## CoRu3 [P-6m2]
PBE results
remark: doubtful
volume per atom: 13 Å³/atom

## ordered Mg0.5Cd0.5Se0.25Te0.75 [Cm, no. 8], +1.6% strain applied along the [001] axis
HSE06@PBE results
computed bandgap energy: 1.9 eV

## Ta2WSi6 [C222, no. 21]
r²SCAN results
volume per atom: 14 Å³/atom

## Zr2TiPtSi4 [Pm, no. 6]
optB88-vdW results
remark: doubtful: it includes the strain energy of another functional's geometry
heat of formation: -0.6 eV per atom

## ZrSiC2 [R3m, no. 160], +0.8% strain applied along the [0001] axis
PET-MAD-S 1.6 (machine-learned potential) results
volume per atom: 13 Å³/atom

## TiCoNiAl [Pmmm, no. 47]
MACE-MPA-0 (machine-learned potential) results
remark: doubtful: it relaxed to a cell whose proportions differ from the given one's by over 8%
heat of formation: -0.5 eV per atom

## GaAl2BN4 [P3m1], at 3 GPa
PBEsol results
volumetric strain: -1.332 %

## ordered TiSi0.5Ge1.5 [Cm, no. 8]
PET-OMat-S (machine-learned potential) results
heat of formation: -0.2 eV per atom

## ordered W0.5Mo0.5N [P-6m2, no. 187], P-6m2 ordering, 25% unlike pairs
PET-OMAD-S (machine-learned potential) results
volume per atom: 10 Å³/atom

## RbGeBr2I [P4/mmm, no. 123]
PET-OMAD-S (machine-learned potential) results
B0: 23 GPa

## NiCu2Al [R-3m], +2.25% uniaxial strain along [0001]
TPSS results
D(E) averaged from about 0.2 eV below to about 0.2 eV above EF: 0.612 states/eV per atom
Fermi velocity averaged over the Fermi surface: 4.505 10⁵ m/s
E_strain: 3.893 meV/atom
axial stress under uniaxial loading (tensile positive): 5.071 GPa

## Pt2NiAg2Cu7 [Pmmm, no. 47]
PBEsol results
volume per atom: 13 Å³/atom

## CoPtGeSi [P4mm, no. 99]
rev-vdW-DF2 results
computed bandgap energy: 0.0 eV

## HfSSe [P3m1], P3m1 order with 50% unlike pairs
PBE+D3(BJ) results
total energy with respect to the P3m1 configuration with 38% unlike-atom pairs: -2.789 meV/atom

## silver chromium disulfide [R3m, no. 160], collinear AFM, moments changing sign from one (0001) plane to the next
PBE results
remark: doubtful: it includes the strain energy of another functional's geometry
energy difference ΔE relative to the ferromagnetically initialised solution: -2.62 meV per Cr atom

## Ba2ZnBi2 [Ibam]
PBEsol+D3(BJ) results
volume per atom: 35 Å³/atom
lab value: volume 36.96 Å³/atom (200 K, diffraction)